Simulation summary

NiIn2 in Fm-3m, No. 225, +2% equibiaxial strain in (001) / r2SCAN / ρ_calc 7.972 g/cm3 / average distance from each atom to its closest neighbor 2.692 angstrom / min. Ni–1NN distance 2.692 angstrom / maximum first-shell bond length around nickel 2.692 angstrom / lattice strain perpendicular to the (001) planes -1.450 %
half-Heusler LiCdP in F-43m / PBEsol / ρ_calc 4.522 g/cm3 / average distance from each atom to its closest neighbor 2.617 angstrom / lattice parameter along the a axis 6.044 angstrom / avg. NN distance at the P site (8 neighbors) 2.617 angstrom [experiment: a = 6.1 Å (MgAgAs type)]
YPt4Ag in F-43m, No. 216 / r2SCAN / ρ_calc 15.23 g/cm3 / average distance from each atom to its closest neighbor 2.807 angstrom / lattice parameter along the a axis 7.526 angstrom / avg. NN distance at the Y site (16 neighbors) 3.155 angstrom
KRbNa2Cd2Te4 in C222, No. 21 / r2SCAN / ρ_calc 4.343 g/cm3 / average distance from each atom to its closest neighbor 3.153 angstrom / lattice parameter along the a axis 6.692 angstrom / lattice parameter b 15.47 angstrom / lattice constant c 6.692 angstrom / average distance from Rb to its 8 nearest neighbors 3.948 angstrom
MgY2HfO6 in R-3, No. 148 / r2SCAN / ρ_calc 6.381 g/cm3 / average distance from each atom to its closest neighbor 2.100 angstrom / lattice parameter along the a axis 5.594 angstrom / lattice constant c 13.73 angstrom / avg. NN distance at the Y site (3 neighbors) 2.214 angstrom
Cs2NaAsBr6 in Fm-3m / HSE06 / ρ_calc 4.003 g/cm3 / average distance from each atom to its closest neighbor 2.936 angstrom / lattice parameter along the a axis 11.18 angstrom / avg. NN distance at the As site (6 neighbors) 2.643 angstrom
YScAl2Ge2 in Pm / r2SCAN / ρ_calc 4.817 g/cm3 / average distance from each atom to its closest neighbor 2.740 angstrom / average distance from Sc to its 9 nearest neighbors 2.992 angstrom / average distance from Y to its 9 nearest neighbors 3.029 angstrom
SrGa2Al4 in Cmmm / r2SCAN / ρ_calc 4.030 g/cm3 / average distance from each atom to its closest neighbor 2.729 angstrom / lattice parameter b 15.17 angstrom / avg. NN distance at the Sr site (16 neighbors) 3.432 angstrom
ZrNiSi4 in R-3m, No. 166 / r2SCAN / ρ_calc 4.648 g/cm3 / average distance from each atom to its closest neighbor 2.377 angstrom / lattice parameter along the a axis 3.694 angstrom / lattice constant c 23.79 angstrom / avg. NN distance at the Zr site (8 neighbors) 2.777 angstrom
La2ZnNiSb2 in P-6m2, No. 187 / r2SCAN / ρ_calc 7.148 g/cm3 / average distance from each atom to its closest neighbor 2.795 angstrom / lattice parameter along the a axis 4.416 angstrom / lattice constant c 8.876 angstrom / avg. NN distance at the Zn site (3 neighbors) 2.550 angstrom
LiRhTe2 in R-3m, No. 166 / HSE06 / ρ_calc 6.659 g/cm3 / average distance from each atom to its closest neighbor 2.756 angstrom / lattice parameter along the a axis 3.970 angstrom / lattice constant c 20.01 angstrom / avg. NN distance at the Li site (6 neighbors) 3.024 angstrom
MgSn2S2Se in I4/mmm, No. 139 / HSE06 / ρ_calc 4.690 g/cm3 / average distance from each atom to its closest neighbor 2.659 angstrom / lattice parameter along the a axis 4.029 angstrom / lattice constant c 17.66 angstrom / avg. NN distance at the Sn site (6 neighbors) 2.960 angstrom
LiAuO2 in C2/m, No. 12 / HSE06 / ρ_calc 8.620 g/cm3 / average distance from each atom to its closest neighbor 2.017 angstrom / lattice parameter along the a axis 6.005 angstrom / lattice parameter b 2.975 angstrom / lattice constant c 5.797 angstrom / cell angle beta (conventional cell) 118.7 °
Sb2S2Se in Pnnm, No. 58 / PBEsol / ρ_calc 4.879 g/cm3 / average distance from each atom to its closest neighbor 2.725 angstrom / lattice parameter along the a axis 5.421 angstrom / lattice parameter b 12.29 angstrom / lattice constant c 3.951 angstrom / avg. NN distance at the Sb site (6 neighbors) 2.757 angstrom
Ca3BN3 in P4/mmm, No. 123 / r2SCAN / ρ_calc 2.817 g/cm3 / average distance from each atom to its closest neighbor 1.898 angstrom / lattice parameter along the a axis 3.547 angstrom / lattice constant c 8.108 angstrom / d_avg (Ca site to first-shell neighbours) 2.495 angstrom [experiment: a = 3.549, c = 8.214 Å (diffraction)]
InHBrI in R3m, No. 160 / rVV10 / ρ_calc 5.477 g/cm3 / average distance from each atom to its closest neighbor 2.645 angstrom / lattice parameter along the a axis 3.718 angstrom / lattice constant c 24.52 angstrom / avg. NN distance at the In site (3 neighbors) 2.173 angstrom
Zr3NiAgCuAl3 in P-6, No. 174 / r2SCAN / ρ_calc 6.345 g/cm3 / average distance from each atom to its closest neighbor 2.598 angstrom / lattice parameter along the a axis 6.630 angstrom / lattice constant c 4.019 angstrom / avg. NN distance at the Ag site (9 neighbors) 2.804 angstrom
Hg3STe2 in P3m1, No. 156 / r2SCAN / ρ_calc 7.629 g/cm3 / average distance from each atom to its closest neighbor 2.704 angstrom / lattice parameter along the a axis 4.502 angstrom / lattice constant c 11.03 angstrom / avg. NN distance at the Hg site (4 neighbors) 2.761 angstrom
HfZrVN2 in R3m, No. 160 / r2SCAN / ρ_calc 9.169 g/cm3 / average distance from each atom to its closest neighbor 2.171 angstrom / lattice parameter along the a axis 3.136 angstrom / lattice constant c 22.24 angstrom / avg. NN distance at the V site (3 neighbors) 2.072 angstrom
BeZn3SeTe2S in Pmm2, No. 25 / r2SCAN / ρ_calc 5.105 g/cm3 / average distance from each atom to its closest neighbor 2.373 angstrom / lattice parameter along the a axis 4.029 angstrom / lattice parameter b 8.093 angstrom / lattice constant c 5.699 angstrom / average distance from Te to its 4 nearest neighbors 2.557 angstrom
SrTl2P2 in C2/m, No. 12 / r2SCAN / ρ_calc 6.643 g/cm3 / average distance from each atom to its closest neighbor 2.788 angstrom / average distance from Tl to its 4 nearest neighbors 2.746 angstrom
Y2ScPt6Pd3 in C2/m, No. 12 / r2SCAN / ρ_calc 14.18 g/cm3 / average distance from each atom to its closest neighbor 2.821 angstrom / lattice parameter along the a axis 10.00 angstrom / lattice parameter b 5.708 angstrom / lattice constant c 7.023 angstrom / cell angle beta (conventional cell) 90.94 °
V2PtS4Se2 in P3m1, No. 156 / r²SCAN+D3(BJ) / ρ_calc 5.683 g/cm3 / average distance from each atom to its closest neighbor 2.405 angstrom / lattice parameter along the a axis 3.434 angstrom / lattice constant c 16.68 angstrom / avg. NN distance at the V site (6 neighbors) 2.421 angstrom
RhAu in P4/mmm / r2SCAN / ρ_calc 15.79 g/cm3 / average distance from each atom to its closest neighbor 2.799 angstrom / average distance from Au to its 12 nearest neighbors 2.815 angstrom / average distance from Rh to its 12 nearest neighbors 2.815 angstrom